crystal	space group	system	functional	theoretical bandgap energy [eV]	expt.
In2Si2O7	C2/m	-	HSE06@PBE	4.70	-
arsenic	-	sheet, +2% uniaxial strain in its plane, at right angles to a shortest lattice vector	HSE06	0.84	-
ordered In0.5GaAl0.5O3	R3	+0.5% uniaxial strain along [1-100]	SCAN	3.26	-
CuPt-ordered Ga0.5Al0.5As	R3m	-	RPBE+D3	0.88	-
HfO2	Pca21	-	GW (G₀W₀@PBE)	6.02	HfO2 (amorphous): band gap = 5.7 eV (electron energy loss spectroscopy)
HfGeTi2O8	P2	-	PBE	2.78	-
ordered GaTe0.5Se0.5	P-6m2	-2% biaxial strain in the (0001) plane	HSE06@PBE	1.17	GaTe0.5Se0.5 (alloy, monoclinic, C2/m): band gap = 1.8 eV (nanostructure, photoluminescence)
tetragonal silicon(IV) sulfide	I-42d	+0.75% biaxial strain in the (001) plane	PBEsol0	4.46	-
InGaO3	R32	-0.5% biaxial strain in the (0001) plane	PBEsol	1.65	unstrained InGaO3 (β-Ga2O3 type, C2/m): band gap = 3.3 eV (approximate)
Ga3SeS2	C2/m	-	HSE06@PBE	2.03	-
barium difluoride	Fm-3m	on the lattice of SrF2	PBEsol	7.31	unstrained BaF2 (cubic fluorite, Fm-3m): band gap = 11.0 eV
CdZnTe2	Cm	+3% biaxial strain in the (001) plane, other dimensions held	GLLB-SC	1.26	-
ordered Zr0.5Hf0.5GeSi	C2	on the lattice of ZrTiGe2Si2	LDA	0.00	-
ZnAu5Pt6	P-6m2	-0.8% biaxial strain in the (10-10) plane	PW91	0.00	-
InSn	C2/m	-	revPBE	0.00	InSn (phase not stated): band gap = 0 eV (a metal, no gap)
NbTi3Si8	Pmm2	+1% uniaxial strain along [100]	PBEsol	0.00	-
γ-trisilicon tetranitride	-	-	r²SCAN	4.03	band gap = 5.05 eV (γ, spinel)
Mn2FeAgO6	R3	-	PBEsol	0.28	-
TlCs2AsBr6	Fm-3m	-	PBE	1.26	-
K2PtBr4	P4/mmm	+2.4% biaxial strain in the (001) plane, other dimensions held	B3LYP	3.14	-
Bi2SrO4	-	sheet	HSE06@PBE	4.08	-
SnMgNa2	P63/mmc	+2% uniaxial strain along [0001], other dimensions held	PBE+D3	0.00	-
ordered W0.5Mo0.5SeTe	P3m1	-	r2SCAN+D3(BJ)	0.65	-
ordered K0.5Na0.5I	R-3m	+3% biaxial strain in the (0001) plane	PBE	3.64	-
SnTiZrSe6	-	sheet	PBEsol	0.19	-
In3AgNi	P3m1	-	PW91	0.00	-
ordered Ga0.25Al0.75N	Pm	-2% biaxial strain in the (010) plane	HSE06@PBE	5.05	Ga0.25Al0.75N (alloy, P63mc): band gap = 5.2 eV (film, doped, 295 K, photoluminescence)
Nd2NiO4	Fmmm	at 5 GPa	r²SCAN	0.30	-
kesterite-type SnHgCu2Se4	-	+2% biaxial strain in the (001) plane	r²SCAN	0.00	unstrained SnHgCu2Se4 (tetragonal, I-42m): band gap = 0.17 eV
ordered PbZr0.5Ti0.5O3	Pmm2	-	SCAN	2.69	-
CuAsBr4	C2/m	at 1.5 GPa	HSE06+D3(BJ)	1.47	-
Al3PAsSb	P3m1	-	PBE	0.55	-